Crystal, Space group, System, lab value, Functional, Remark, Result
Ni₂CoSe₆, "Pbca, #61", -, -, r2SCAN, -, density 6.73 g/cm³; energy above competing phases 10 meV/atom; cohesive energy 3.56 eV/atom; states at Fermi level 0.19 per eV per atom
LiNdBe₂F₈(120) surface, "P2₁, #4", -, -, r2SCAN, perhaps lowered by a distortion, surface energy 0.49 J/m2
Rb2(NH2)Cl, P21/m, -, -, r2SCAN+rVV10, -, magnetic moment 0.00 μB/atom
Sr3IrO5, C2/c, -, -, HSE06, -, theoretical band gap 1.42 eV
In3C2F, P1, -, -, r2SCAN, -, volume 20.1 Å³/atom
YPO₄, "Pnma, #62", -, "YPO4 (I41/amd): optical gap = 8.55 eV (powder, 7 K, exciton peak in VUV luminescence excitation spectrum)", DD-r2SCANH with spin-orbit coupling, -, theoretical band gap 9.50 eV
Al₂MoSe₄, "C2/c, #15", -, -, r2SCAN+rVV10, -, magnetic moment 0.00 μB/atom
BaCo₄N₂, "Immm, #71", -, -, r2SCAN, -, volume 19.5 Å³/atom
Nb₂V₄InSn, "Pmmn, #59", -, -, r2SCAN, -, density 7.67 g/cm³; energy above competing phases 13 meV/atom; cohesive energy 4.80 eV/atom; states at Fermi level 0.71 per eV per atom
SrZnAl₂S₅, "Pna2₁, #33", -, -, r2SCAN, -, volume 24.6 Å³/atom
CdAlSbSe, "Pmn2₁, #31", -, -, r2SCAN+rVV10, -, formation energy -0.51 eV/atom
LaSbO₃, "Pnma, #62", -, -, HSE06, -, volume 16.7 Å³/atom
Ti₄RuGe, "Cmc2₁, #36", -, -, r2SCAN, -, magnetic moment 0.00 μB/atom
Sc8Ni5Ga3, Pm-3m, "(211) surface, no spin", -, PBEsol, -, surface energy 1.54 J/m2
LiCuPO4, P21/c, -, -, HSE06, -, theoretical least direct gap 3.96 eV; density 3.85 g/cm³
Zn₃AlAs₃, "P4̄m2, #115", -, -, r2SCAN+rVV10, -, magnetic moment 0.00 μB/atom
Sc₄CS₃, "P2/c, #13", -, -, a learned potential, -, "height above the crystal of the lowest other structure that a search finds, as a learned potential, and not DFT, relaxes both -11 meV per atom"
CoZnPF, "Cmc2₁, #36", -, -, r2SCAN+rVV10, -, formation energy -1.19 eV/atom
Rh₂Si₃Bi, "Pm, #6", -, -, r2SCAN, -, volume 17.9 Å³/atom
ZrMo2O5, Pm-3n, -, -, r2SCAN, -, formation energy -2.43 eV/atom
Mn₂FeWO₆, "P1, #1", -, -, r2SCAN+U, the magnetic order is undecided, magnetic moment 0.60 μB/atom
Co₆AgAl, "R3̄m, #166", -, -, r2SCAN, -, magnetic moment 1.40 μB/atom
cubic SrF₂, -, -, -, "diffusion Monte Carlo on cohesion (with LDA's fixed nodes, against r2SCAN+rVV10)", -, correction by diffusion Monte Carlo to the cohesive energy -0.14 eV per atom
GaSnNO₄, "P2₁, #4", -, -, r2SCAN+rVV10, -, magnetic moment 0.00 μB/atom
Sc₂GaO₄, "P2₁/c, #14", -, -, r2SCAN, -, formation energy -3.18 eV/atom
Be₂AlGe₂N₅, "P2₁, #4", -, -, r2SCAN, -, energy above competing phases 8 meV/atom
PbGeF₆, "R3̄, #148", -, -, r2SCAN, -, volume 14.8 Å³/atom
ThN, Pm-3m, -, "ThN (Fm-3m): density = 11.9 g/cm³, cohesive energy = 1426 kJ/mol, or 7.39 eV per atom (heats of formation)", r2SCAN, -, density 13.28 g/cm³; energy above competing phases 789 meV/atom; cohesive energy 6.30 eV/atom; states at Fermi level 0.39 per eV per atom
WSb₂F, "P3, #143", -, -, r2SCAN+rVV10, -, volume 22.4 Å³/atom
HfMnP, Pnma, -, "saturation moment per atom = 0.6667 μB (orthorhombic TiNiSi-type, 2 K, magnetometry)", r2SCAN, -, magnetic moment 0.69 μB/atom
MnFe₂O₄, "Pm, #6", -, MnFe2O4 (Fd-3m): volume = 10.96 Å³/atom (diffraction), r2SCAN+U, -, volume 11.1 Å³/atom
CuIn3Si2, P-1, -, -, r2SCAN, -, density 5.76 g/cm³; energy above competing phases 67 meV/atom; cohesive energy 3.38 eV/atom; states at Fermi level 0.27 per eV per atom